Computed values

According to r2SCAN+U+rVV10, Hg$_2$MnCl$_6$ (C2/m) has an atomic volume of 24.6 A^3/atom.
According to r2SCAN+U, Li$_3$FeAl$_2$O$_6$ (C2/m) has an atomic volume of 8.4 A^3/atom.
At the DFT-r2SCAN level, Hf$_4$C$_2$S (R$\bar{3}$m) shows an atomic volume of 15.6 A^3/atom.
According to r2SCAN+rVV10, C12H7Cl4NO2S (P-1) has an atomic volume of 12.9 A^3/atom.
According to DFT-r2SCAN, CaCdSn (P$\bar{6}$2m) has an atomic volume of 26.5 A^3/atom.
According to DFT-r2SCAN, Ti6ZnIn (Pm-3) has an atomic volume of 17.1 A^3/atom.
At the r2SCAN+rVV10 level, CdIn$_4$Sb$_4$Se (R3m) shows an atomic volume of 33.5 A^3/atom.
At the DFT-r2SCAN level, CaRhAuSi$_2$ (I$\bar{4}$m2) shows an atomic volume of 17.6 A^3/atom.
At the DFT-r2SCAN level, SmCuSn (P6$_3$mc) shows an atomic volume of 22.4 A^3/atom.
At the r2SCAN+rVV10 level, BeSnCl$_4$ (Pmn2$_1$) shows an atomic volume of 25.3 A^3/atom.
According to r2SCAN+rVV10, CsYPtTe$_3$ (P2$_1$/m) has an atomic volume of 34.5 A^3/atom.
According to r2SCAN+rVV10, RbAgAl$_2$Cl$_8$ (P$\bar{3}$) has an atomic volume of 26.3 A^3/atom.
At the DFT-r2SCAN level, CsLiBeH$_4$ (P2$_1$/m) shows an atomic volume of 15.3 A^3/atom.
According to r2SCAN+rVV10, C15H10Cl3HgN3O (P-1) has an atomic volume of 11.4 A^3/atom.
At the r2SCAN+U level, Y2CuO4 (I4/mmm) shows an atomic volume of 12.3 A^3/atom.
According to r2SCAN+rVV10, KNa2Np3Se6 (C2/m) has an atomic volume of 28.1 A^3/atom.
At the DFT-r2SCAN level, Ca$_2$Ag$_4$Zn$_3$Al (P$\bar{4}$m2) shows an atomic volume of 20.2 A^3/atom.
At the r2SCAN+rVV10 level, Tl$_2$Cu$_2$TiTe$_4$ (C222) shows an atomic volume of 28.1 A^3/atom.
At the r2SCAN+rVV10 level, Ba3AcInS6 (R-3c) shows an atomic volume of 27.9 A^3/atom.
When SrAg (Pnma) is measured, the volume is 31.59 Å³/atom (diffraction). At the DFT-r2SCAN level, SrAg (Cmcm) shows an atomic volume of 31.6 A^3/atom.
According to DFT-r2SCAN, Ce$_2$FePt$_3$Si$_4$ (P$\bar{4}$m2) has an atomic volume of 17.5 A^3/atom.
According to DFT-r2SCAN, CoPtSi (F-43m) has an atomic volume of 13.8 A^3/atom.
According to DFT-r2SCAN, SrAuF$_6$ (C2/m) has an atomic volume of 14.2 A^3/atom.
According to DFT-r2SCAN, Hf$_3$CoAl$_3$Si$_2$ (P$\bar{6}$2m) has an atomic volume of 16.0 A^3/atom.
At the DFT-r2SCAN level, Co$_3$Rh$_3$Pt$_2$ (Pmmm) shows an atomic volume of 13.4 A^3/atom.
As measured, C5H7ClNO4PZn (P21/c) has a volume of 11.25 Å³/atom (298 K, diffraction). According to r2SCAN+rVV10, C$_5$H$_7$ClNO$_4$PZn (P2$_1$/c) has an atomic volume of 10.7 A^3/atom.
At the r2SCAN+rVV10 level, SrLaPd$_2$Sb$_2$ (P$\bar{3}$m1) shows an atomic volume of 26.1 A^3/atom.
At the DFT-r2SCAN level, ScHfSnC (P$\bar{6}$m2) shows an atomic volume of 17.7 A^3/atom.
According to DFT-r2SCAN, Ba$_2$Zn$_3$Ga$_5$ (Ibam) has an atomic volume of 22.0 A^3/atom.
According to DFT-r2SCAN, VCu$_4$Zn$_5$ (P4/mmm) has an atomic volume of 12.7 A^3/atom.
In experiments on Na2SrMg(PO4)2 (P21/c), the volume is 11.61 Å³/atom (diffraction). At the DFT-r2SCAN level, Na2SrMg(PO4)2 (C2/c) shows an atomic volume of 11.6 A^3/atom.
At the r2SCAN+U level, LiGaVO$_4$ (C2/m) shows an atomic volume of 10.1 A^3/atom.